Calculated properties

Calculations on indium tungsten oxide (In2WO6) [P4_2/mnm, #136] ((001) in-plane biaxial strain of -1%) with DFT (PBE) yield a calculated Eg (direct) of 1.472 eV.
Calculations on CdMgC2S6 [R-3] (+0.5% biaxial strain in the (0001) plane) with HSE06@PBE yield a calculated Eg (direct) of 2.262 eV.
In the lab, InP (P63mc) shows a band gap of 1.42 eV (nanostructure, 300 K, photoluminescence). With PW91, we obtain for wurtzite indium monophosphide [P6_3mc, #186] a calculated Eg (direct) of 0.454 eV.
Experiment gives unstrained Ga2O3 (β, C2/m) a smallest direct gap of 4.9 eV (ARPES). With DFT (PBE), we obtain for gallium sesquioxide (Ga2O3) [R-3, #148] (under uniaxial strain of -2.4% in the [0001] direction) a calculated Eg (direct) of 2.947 eV.
Calculations on GeO6Si2 [C222, #21] (under uniaxial strain of +1.6% in the [100] direction) with DFT (PBE) yield a calculated Eg (direct) of 4.549 eV.
Experimentally, GaSb (F-43m) has a band gap of 0.7 eV (zincblende, 300 K). With PBE0, we obtain for cubic gallium(III) antimonide a calculated Eg (direct) of 1.065 eV.
In experiments on unstrained In0.5Ga0.5As (alloy, F-43m), the band gap is 0.81 eV. Calculations on ordered In0.5Ga0.5As [Cm, #8] (under uniaxial strain of +1.6% in the [010] direction) with DFT (PBEsol) (remark: doubtful: the gap is so narrow that the bands may be crossed or inverted) yield a calculated Eg (direct) of 0.019 eV.
Experimentally, In0.5Al0.5N (alloy, wurtzite, P63mc) has an optical gap of 2.56 eV (film, sputtered on sapphire, degenerate n-type 10^20-10^21 cm-3, Burstein-Moss shifted). With GW (G0W0 from PBE), we obtain for ordered In0.5Al0.5N [P3m1, #156] (ε = +1% along [0001], all other strain components zero) a calculated Eg (direct) of 1.777 eV.
With BLYP, we obtain for tin tungsten oxide (SnWO5) [I4mm, #107] (P = 6 GPa) a calculated Eg (direct) of 2.102 eV.
In the lab, LaAlO3 (R-3c) shows a band gap of 5.6 eV (single crystal, optical measurement). With GW (G0W0 from PBE), we obtain for rhombohedral LaAlO3 [R-3c] a calculated Eg (direct) of 5.875 eV.
Calculations on ZrGeSi4N8 [Pm] (+3% uniaxial strain along [001], other dimensions held) with GFN1-xTB (tight binding) yield a calculated Eg (direct) of 1.856 eV.
With HSE06@PBE, we obtain for tetrafluorogermane (GeF4) [I4/mmm, #139] (P = 2 GPa) a calculated Eg (direct) of 6.420 eV.
With GW (G0W0 from PBE), we obtain for ClPZr [P-4m2, #115] a calculated Eg (direct) of 1.372 eV.
When Y2O3 (Ia-3) is measured, the band gap is 5.6 eV (approximate value). With PBE+SOC, we obtain for hexagonal yttrium sesquioxide [P-3m1, #164] a calculated Eg (direct) of 4.694 eV.
Calculations on copper zinc tin sulphide (Cu2ZnSnS4) [I-4, #82] with HSEsol yield a calculated Eg (direct) of 1.239 eV.
As measured, AlN (P63mc) has a band gap of 6.2 eV (2H, direct). Calculations on 2H-aluminium nitride with hybrid DFT (HSE06) yield a calculated Eg (direct) of 5.562 eV.
With HSE06@PBE, we obtain for hafnium tin oxide (HfSn3O8) [Pmmm, #47] a calculated Eg (direct) of 3.045 eV.
Measurements on unstrained La2ZnTiO6 (P21/c) find a band gap of 3.9 eV (powder, diffuse reflectance). Calculations on lanthanum zinc titanate (La2ZnTiO6) [R-3, #148] ((0001) biaxial strain, ε∥ = -3%, ε⊥ = 0) with DFT (PBEsol) yield a calculated Eg (direct) of 2.969 eV.
Experimentally, CdS (P63mc) has a band gap of 2.42 eV (wurtzite, at Γ). Calculations on wurtzite cadmium monosulfide [P6_3mc, #186] with GW (G0W0 from PBE) yield a calculated Eg (direct) of 1.879 eV.
With HSE06@PBE, we obtain for O8P2Zn3 [C2/c, #15] (under uniaxial strain of +2.4% in the [001] direction) a calculated Eg (direct) of 5.282 eV.
Experimentally, unstrained Zr0.5Ti0.5O2 (alloy, Pbcn) has a band gap of 3.65 eV (diffuse reflectance at room temperature). With GW (G0W0 from PBEsol), we obtain for ordered Zr0.5Ti0.5O2 [I-4m2, #119] (ε = +3% along [001], all other strain components zero) a calculated Eg (direct) of 4.074 eV.
Measurements on PbBr2 (Pnma) find a band gap of 4.1 eV (8 K, two-photon excitation spectroscopy). With DFT (LDA), we obtain for plumbous bromide (PbBr2) [R-3m, #166] a calculated Eg (direct) of 2.200 eV.
With DFT (PBE), we obtain for cubic perovskite RbZnF3 [Pm-3m] (+2.25% shear strain between [110] and [001]) a calculated Eg (direct) of 4.762 eV.
Calculations on a 2D form of molybdic anhydride (MoO3) (biaxially strained in plane by +0.75%) with PBE0@PBE yield a calculated Eg (direct) of 4.958 eV.